Simulation summary

| compound | space group | experimental value | method | result |
|---|---|---|---|---|
| Hg2ZnTe3 | C2 | - | PBE | calculated smallest direct gap 0.862 eV |
| zirconium tetrachloride (ZrCl4) | P2/c | density 2.8 g/cm³ (298 K), a = 6.361, b = 7.407, c = 6.256 Å (X-ray diffraction, on the paper's own axes) | r2SCAN+D3(BJ) | density 2.837 g/cm³; lattice constant a 6.312 Å; lattice constant b 7.351 Å; lattice constant c 6.220 Å; β of the conventional cell 109.1 °; mean distance from the Zr site to its 6 nearest neighbours 2.498 Å |
| GeSi5C6 | P3m1 | - | PET-MAD-S 1.6 (machine-learned potential) | energy of formation -0.2 eV per atom |
| PtCu3As2 | P-4m2 | - | WC | volume 15 Å³ per atom |